DFT results

crystal & space group & system & observed & theory & remark & result \\
\hline
ordered In0.5Ga0.25Al0.25As0.75P0.25 & Cm, no. 8 & - & - & PBEsol & - & aggregate shear-wave velocity V$_S$ 2.656 km s⁻¹; Debye temperature derived from elastic moduli 302.7 K \\
trigonal BeMgO$_2$ & P3m1 & - & - & SevenNet-l3i5 (machine-learned potential) & - & volume per atom 9.6 Å³/atom \\
WMoS2O2 & Cmmm & - & - & revTPSS & doubtful: it includes the strain energy of another functional's geometry & ΔH$_f$ -0.96 eV atom⁻¹ \\
orthorhombic BiNiP & Pca2$_1$ & - & - & PBEsol & - & a 6.004 Å; b-axis length 5.851 Å; lattice parameter c 6.076 Å; theoretical density 9.293 g/cm³; mean nearest-neighbour distance 2.377 Å; shortest interatomic distance 2.235 Å \\
GaAlP2 & Cm & - & - & PBEsol & - & maximum zone-centre vibrational frequency of the computational cell 439.5 cm⁻¹ \\
(101) tetragonal Co$_2$YB$_2$ surface & I4/mmm & thickness t = 6.6 Å & - & r2SCAN & - & DOS within ~0.2 eV of E$_F$ 0.413 states/eV per atom \\
trigonal SnSi$_2$ & P3m1 & neutral missing Si atom (next to 1 Si and 3 Sn), cell size N$_{atoms}$ = 24 & - & HSE06 & doubtful: the step to a band edge, which was taken from another method's bands, may not hold here & calculated occupied-unoccupied gap 0.000 eV \\
ThCr2Si2-type BaRh2As2 & I4/mmm & (101) surface, 7.7 Å film & - & rev-vdW-DF2 & - & work function 3.74 eV \\
SnGe2Si3N8 & C2 & - & - & r2SCAN0 & - & calculated widest DOS gap near the Fermi level E$_F$ 4.934 eV; calculated occupied-unoccupied gap 4.934 eV \\
trigonal Zr$_2$Hf$_3$S$_3$Se$_7$ & P3m1 & Br substitutional on S (site 3 of 3), 1 of 9 replaced & - & r2SCAN+D3(BJ) & doubtful: the moment doesn't fit the electron count, so bands are partly filled on this k-mesh & total magnetization of the cell 0.504 μB; largest local magnetic moment (spin contribution) 0.064 μB \\
monoclinic In$_2$SeS & P2$_1$/m & sheet, 2-layer & - & PBE+D3(BJ) & - & conduction band minimum below the vacuum level 3.90 eV \\
(100) orthorhombic FeTeS surface & Pmn2$_1$ & thickness t = 3.6 Å & - & LDA+U & doubtful & conduction band minimum below the vacuum level 4.80 eV \\
TiC & - & (001) film, about 9 Å thick, with Mo for the outermost Ti & - & WC & - & DOS within ~0.2 eV of E$_F$ 0.541 states/eV per atom \\
monoclinic ZrHf$_3$S$_5$Se$_3$ & Pm & sheet, 2-layer & - & PBE+D3(BJ) & - & energy of cleavage 0.43 J/m2 \\
GeSc2Te4 & I-4m2 & (100) surface, 8.9 Å film & - & PBE & - & calculated direct band gap 0.689 eV \\
BiTeCl & P63mc & neutral Li interstitial, under -1% of biaxial strain in the (0001) plane (on the ordered crystal's own axes), 24-atom cell, from the pure elements & - & PBEsol+D3 & doubtful: it includes the strain energy of another functional's geometry & defect formation enthalpy ΔH$_f$ -1.19 eV \\
B1 indium nitride & - & - & - & PBEsol & - & a 4.640 Å \\
In4Ga4S3Se5 & Pm & - & - & PET-OMAD-S+D3(BJ) (machine-learned potential) & - & G$_{VRH}$ 17.95 GPa; Hill-averaged Young's modulus 46.27 GPa; Hill-averaged Poisson ratio 0.289 \\
trigonal Sn$_2$GeSe$_6$ & P-31m & sheet, 1-layer slab & - & r2SCAN+D3(BJ) & - & VBM depth below vacuum 6.18 eV \\
φ-AgIn2 & I4/mcm & - & - & LDA & - & DOS within ~0.4 eV of E$_F$ 0.404 states/eV per atom \\
orthorhombic Al$_3$GaAs$_4$ & Amm2 & neutral missing As atom (next to 4 Al), 32-atom host supercell, chemical potentials taken from the elemental phases & - & SevenNet-l3i5 (machine-learned potential) & - & defect formation enthalpy ΔH$_f$ 3.60 eV \\
orthorhombic HgZnCd$_3$SeTe$_4$ & C222 & - & - & Stillinger-Weber (force field) & - & volume per atom 31.5 Å³/atom \\
orthorhombic MoWTe$_4$ & Pmma & sheet, 1-layer slab & - & PET-OMat-S (machine-learned potential) & doubtful: it includes the strain energy of another functional's geometry & ΔH$_f$ -0.18 eV atom⁻¹ \\
(10-11) corundum-type indium(III) oxide surface & - & thickness t = 4.6 Å & In2O3 (Ia-3): electron affinity 4.5 eV & HSE06@PBE & - & conduction band minimum below the vacuum level 4.80 eV \\
IrCuAl4 & I422 & neutral Ir vacancy, 24-atom cell, from the pure elements & - & r2SCAN & - & defect formation enthalpy ΔH$_f$ 2.87 eV \\
(010) monoclinic Zn$_3$MgS$_3$Se surface & Cm & thickness t = 7.8 Å & - & PBE+D3 & doubtful: it includes the strain energy of another functional's geometry & γ$_{surf}$ 0.64 J/m2 \\
orthorhombic MoWS$_4$ & Pmma & - & MoWS4 (alloy, P63/mmc): band gap 1.4 eV (photoluminescence at ambient conditions) & LDA & - & calculated widest DOS gap near the Fermi level E$_F$ 0.803 eV; calculated occupied-unoccupied gap 0.803 eV \\
MgCdSe2 & P3m1 & (11-20) surface, 8.6 Å film & - & HSE06@PBE & - & calculated direct band gap 2.853 eV \\
(11-20) rhombohedral Cu$_3$Au surface & R-3m & thickness t = 5.4 Å & - & PBE & doubtful: the k-mesh, or the interpolation on it, may be too coarse & DOS within ~0.2 eV of E$_F$ 0.334 states/eV per atom \\
SnO2 & P63mc & sheet, 5 layers & - & LDA & - & harmonic mean of the directional hole effective masses 4.431 mₑ \\
Pt2Pd2AlZn3 & Fmm2 & - & - & SevenNet-0 (machine-learned potential) & doubtful: it relaxed to a cell whose proportions differ from the given one's by over 8% & volume per atom 14.7 Å³/atom \\
(11-20) rhombohedral Al$_4$CuRu surface & R-3m & thickness t = 8.1 Å & - & LDA & - & mean nearest-neighbour distance 2.437 Å; vertical distance between the film's topmost and bottommost nuclei 6.157 Å; shortest interatomic distance 2.401 Å \\